CoAlSi (010) surface (P2_1/m), outermost layer CoAlSi, subsurface CoAlSi by r2SCAN -> work function Φ 4.85 eV
AgPdAuF6 (100) surface (P4_2nm), outermost layer F, subsurface 2 F by r2SCAN -> work function Φ 6.93 eV
SrCo2Sn8 (010) surface (Cccm), outermost layer a half-occupied layer of Sn, subsurface 2 Sn and Sn by r2SCAN -> work function Φ 4.29 eV
Co2VSi (100) surface (Fm-3m), outermost layer 2 Co, subsurface VSi by r2SCAN -> work function Φ 4.36 eV
Sc2MgO (10-11) surface (R-3m), outermost layer Mg, subsurface Sc by r2SCAN -> work function Φ 3.53 eV
Tm3Al2 (101) surface (P4_2/mnm), outermost layer Al, subsurface Tm by r2SCAN -> work function Φ 3.90 eV
Sc5Rh4Si10 (221) surface (P4/mbm), outermost layer a half-occupied layer of Si, subsurface ScSi4 by r2SCAN -> work function Φ 4.27 eV
Hf2Zn (101) surface (I4/mmm), outermost layer a half-occupied layer of Zn, subsurface Hf by r2SCAN -> work function Φ 3.94 eV
SnRuTe (P21/c), (010) surface, ending in Sn over Te by r2SCAN -> work function Φ 4.70 eV
Y6Ru2In (101) surface (Immm), outermost layer a half-occupied layer of In, subsurface Ru by r2SCAN -> work function Φ 3.67 eV
Zr4C2TeSe (P-6m2), (10-11) surface, ending in Zr over C by r2SCAN -> work function Φ 3.14 eV
4H-NbSe2 (0001) surface, outermost layer Se, subsurface Nb, Se, Se, Nb, Se and Se by r²SCAN+rVV10 -> work function Φ 5.64 eV [experiment: NbSe2 (P63/mmc): work function 5.9 eV]
TiGeSi (110) surface (Cmcm), outermost layer Ti, subsurface Si by r2SCAN -> work function Φ 3.54 eV
NaBa2OsO6 (111) surface (Fm-3m), outermost layer a half-occupied layer of Na, subsurface Ba by r2SCAN -> work function Φ 2.48 eV
SrLaPd4In2 (P-6m2), (0001) surface, ending in Pd over In by r2SCAN -> work function Φ 4.25 eV
La9AlSn2 (P4/mmm), (101) surface, ending in half a plane of La over LaAl by r2SCAN -> work function Φ 2.77 eV